Simulation summary

CuSnO2 [P4mm], at 2 GPa by rev-vdW-DF2 -> volume 14.6 Å³ per atom
Mg2AsH [P4/mmm] by PW91 -> volume 16.5 Å³ per atom
CdZn4S4Te [R3m] by PET-OMat-S (machine-learned potential) -> volume 22.9 Å³ per atom
Ga2Zr3 [P4/mbm] by PBE -> volume 20.1 Å³ per atom; vs expt.: volume 19.94 Å³/atom (diffraction)
AlBN2 [Imm2], uniaxially strained by -0.8% along [010] by PET-MAD-S 1.6+D3(BJ) (machine-learned potential) -> volume 9.8 Å³ per atom
Ge2Pb3C3Sn2 [P3m1] by rev-vdW-DF2 -> volume 22.5 Å³ per atom
β-tetraphosphorus pentasulfide, uniaxially strained by +0.75% along [001] by PET-OMAD-S+D3(BJ) (machine-learned potential) -> volume 19.7 Å³ per atom; vs expt.: unstrained P4S5 (P21/m): volume 23.20 Å³/atom (diffraction)
Y3SiN4Br [P-43m] by PBE -> volume 16.0 Å³ per atom
SnSiO4 [Cmmm], -1% biaxial strain in the (001) plane by PET-MAD-S 1.6 (machine-learned potential) -> volume 9.7 Å³ per atom
delta-MoN [P63mc] by PBEsol -> volume 9.8 Å³ per atom; vs expt.: volume 10.01 Å³/atom (diffraction)
PbSbS2Br [C2/m], uniaxially strained by -1% along [100] by WC -> volume 28.0 Å³ per atom
AlGaYN3 [C2/m] by PET-OMAD-S (machine-learned potential) -> volume 11.0 Å³ per atom